DFT results

## hexagonal aluminum nitride (P6<sub>3</sub>/mmc, no. 194)
r²SCAN results
cell volume per atom: 8 Å3/atom
experimental value: AlN (P63mc): volume = 10.43 Å³/atom (diffraction)